{"formula": "AgCuSnSe3", "sg": "Cm", "case": "-1.5% uniaxial strain along [100]", "xc": "DFT (PBEsol)", "V/N [Å3/atom]": 24.7}
{"formula": "HfCr₅CN₅", "sg": "P3m1", "xc": "MACE-MPA-0 (machine-learned potential)", "bulk modulus B0 [GPa]": 252}
{"formula": "MnTe", "sg": "P63/mmc", "case": "+1% biaxial strain in the (0001) plane", "xc": "SevenNet-l3i5 (machine-learned potential)", "remark": "doubtful: it relaxed to a cell whose proportions differ from the given one's by over 8%", "V/N [Å3/atom]": 23.1, "measured": "unstrained MnTe (Fm-3m): volume 26.73 Å³/atom (diffraction)"}
{"formula": "tetragonal perovskite SrTaNO₂", "xc": "PET-MAD-S 1.6 (machine-learned potential)", "V/N [Å3/atom]": 13.0}
{"formula": "rock-salt GaN", "sg": "Fm-3m", "xc": "r²SCAN+SOC", "V/N [Å3/atom]": 9.4, "measured": "GaN (P63mc): volume 11.52 Å³/atom (diffraction)"}
{"formula": "TiNbO₄", "sg": "Cmmm", "case": "-1.5% uniaxial deformation along [100]", "xc": "DFT (PBEsol)", "lattice parameter along the a axis [angstrom]": 6.521, "cell length b [angstrom]": 6.746, "c-axis lattice parameter [angstrom]": 2.973, "crystal density [g/cm^3]": 5.199, "mean nearest-neighbour distance [angstrom]": 1.972, "shortest Nb–neighbor distance in the first coordination shell [angstrom]": 1.987}
{"formula": "Cd2STe", "sg": "Cm", "xc": "DFT (PBE)", "calculated E_gap [eV]": 0.00}
{"formula": "CuCd", "sg": "Pm3̄m", "case": "biaxial ε∥ = +1%, (001) plane", "xc": "optB88-vdW", "near-Fermi-level density of states (DOS, window half-width ≈ 0.2 eV) [states/eV per atom]": 0.265, "Fermi-surface average of vF [10⁵ m/s]": 14.19, "mean in-plane stress σ∥ (positive = tensile) [GPa]": 0.659}
{"formula": "chalcopyrite magnesium germanium diarsenide", "case": "in the unit cell of MgSiAs₂", "xc": "r²SCAN+D3(BJ)", "conduction-band effective mass [m0]": 0.34}
{"formula": "Na6MnP4", "sg": "P63mc", "xc": "DFT (PBE)", "V/N [Å3/atom]": 22.7}
{"formula": "LiZnP", "sg": "F-43m", "case": "-0.5% uniaxial strain along [001]", "xc": "HSE06@PBE", "calculated E_gap [eV]": 1.88, "measured": "unstrained LiZnP (F-43m): band gap 2.04 eV (direct)"}
{"formula": "BiVO₄ (bismuth orthovanadate)", "sg": "Cmmm", "case": "in the unit cell of BiNbO₄", "xc": "vdW-DF-cx", "lowest Γ-point phonon frequency excluding acoustic modes (imaginary reported as negative) [cm^-1]": -469.0}